Formula & Symmetry & System & expt. & Method & Remark & Result \\
\hline
MnP-type NiSi & Pnma & - & formation enthalpy -0.447 eV/atom & DFT (PBE) & - & E$_{f}$ -0.50 eV per atom \\
Zn5Se2Te3 & R3m & (11-20) surface, 6.3 Å film & - & DFT (PBE) & - & electron affinity χ 3.63 eV \\
monoclinic CdCaCl$_{4}$ & C2/m & 2D sheet, number of layers: 2 & - & HSE06@PBE & - & electron affinity χ 3.67 eV \\
HfTiSi2 & P21/m & (110) surface, 12.0 Å film & - & DFT (PBE) & - & vacuum work function 3.35 eV \\
In & Im-3m & Cd substituting for In, 1 in 32 & - & BLYP & doubtful: it includes the strain energy of another functional's geometry & substitution energy -0.05 eV \\
monoclinic PdSeS & P2$_{1}$/c & - & - & DFT (PBEsol) & - & mean atomic volume 19.6 Å^3/atom \\
TaW3S7Se & P3m1 & - & - & PBE+D3(BJ) & - & unit-cell parameter a 3.205 Å; cell length c 24.30 Å \\
ZrMoN2 & P-6m2 & (11-20) surface, 8.9 Å film & - & DFT (PBEsol) & - & surface energy per unit area 1.80 J m⁻² \\
SrPd2BiP & I4mm & (110) surface, 4.4 Å film & - & optB88-vdW & doubtful: it includes the strain energy of another functional's geometry & surface energy per unit area 0.66 J m⁻² \\
α-As2Te3 & C2/m & sheet, 1 layer & - & HSE06@PBE & - & electron affinity χ 3.96 eV \\
α-quartz GeO2 & P3221 & - & formation enthalpy -550 kJ/mol (298 K, thermochemical tables) & TPSS & doubtful: it includes the strain energy of another functional's geometry & E$_{f}$ -1.54 eV per atom \\
cubic caesium hexafluoroaluminate & - & (110)-oriented surface, film 6.5 angstroms in thickness & - & DFT (PBEsol) & - & calculated band gap 4.98 eV \\
TiMoN2 & P-6m2 & - & - & PET-OMAD-S (machine-learned potential) & - & mean atomic volume 9.6 Å^3/atom \\
hexagonal molybdenum monophosphide & - & (11-20)-oriented surface, film 9.6 angstroms in thickness & - & r²SCAN+rVV10 & doubtful: it includes the strain energy of another functional's geometry & surface energy per unit area 2.87 J m⁻² \\
triclinic AlGaP$_{2}$ & P1 & $\mathrm{In_{Ga}}$ (site 1 of 4), site fraction 1/8 & - & DFT (LDA) & - & unit-cell parameter a 3.857 Å; b lattice parameter 8.602 Å; cell length c 10.19 Å; average distance from the dopant site to its 4 nearest neighbors 2.486 Å; relative variation of the volume per atom 1.492 % \\
güggenite (Cu$_{2}$MgO$_{3}$) & - & (010)-oriented surface, film 19.0 angstroms in thickness & - & DFT (PBE) & - & total magnetic moment per atom 0.07 Bohr magnetons per atom \\